Simulation summary

AgAl2LiS4 (I-4), P at the S position, 1 of 16 replaced | DFT-PBEsol | theoretical largest energy gap near the Fermi level 1.992 eV | theoretical E_LUMO − E_HOMO 0.273 eV
CaMnSe3Sr (Cmcm), neutral Mn vacancy, supercell of 36 atoms | PBE0 (remark: not the ground state) | theoretical largest energy gap near the Fermi level 2.348 eV | net μ_spin per cell 23 Bohr magnetons | maximum local spin moment 4.390 Bohr magnetons
HfS3 (P21/m) | DFT-PBEsol | theoretical largest energy gap near the Fermi level 1.010 eV | theoretical E_LUMO − E_HOMO 1.010 eV; vs experiment: band gap 1.95 eV
O3PbSn (C2/c), neutral Sn vacancy (site 1 of 2), supercell of 40 atoms | PBEsol0 | theoretical largest energy gap near the Fermi level 2.610 eV | theoretical E_LUMO − E_HOMO 2.610 eV; vs experiment: undoped O3PbSn (Fd-3m): band gap 2.8 eV (powder, UV-vis diffuse reflectance)